Simulation summary

* Ba6Ge25 [#213]: AM05 ΔH_f -0.31 eV atom⁻¹
* B2 RuGa [Pm-3m]: LAK cell parameter a 3.039 Å [lab value: a = 3.01 Å (CsCl type)]
* covellite CuS [#194]: HSEsol atomic volume 16.5 Å^3/atom [lab value: volume = 16.97 Å³/atom (diffraction)]
* Fe4O5 [#63]: r2SCAN+D4 atomic volume 9.8 Å^3/atom [lab value: volume = 9.94 Å³/atom (diffraction)]
* spinel CdCr2S4: PBE+D3 (remark: D3 may have made this false) cell parameter a 10.175 Å [lab value: a = 10.247 Å (cubic spinel, 300 K, X-ray diffraction)]
* Cs2AgBiBr6 [Fm-3m]: r2SCAN+D4 top Γ-point phonon frequency ν_max with the long-range dipole-dipole (LO-TO) correction 178 1/cm
* Th2S3 [Pnma]: r2SCAN0 cell parameter a 10.827 Å, unit-cell parameter b 3.924 Å, c-axis lattice parameter 11.040 Å [lab value: a = 10.99, b = 3.96, c = 10.85 Å (diffraction, on the paper's own axes)]
* Pd2In3 [P-3m1]: revPBE+D3 atomic volume 19.6 Å^3/atom
* CsCl-type ScAg: LAK cell parameter a 3.482 Å [lab value: a = 3.412 Å (experimental lattice constant quoted from earlier work)]
* mullite-type PbAlO(BO3): SCAN, Reuss's bound, as under hydrostatic pressure B_0 85 GPa
* ceria (CeO2): r2SCANh stiffness matrix element C33 388 GPa, stiffness matrix element C44 56.3 GPa, stiffness matrix element C66 56.3 GPa [lab value: C44 = 60 GPa (fluorite, single crystal, 298 K)]
* RbSc(SeO3)2 [#186]: BEEF-vdW atomic volume 18.1 Å^3/atom [lab value: volume = 16.57 Å³/atom (298 K, diffraction)]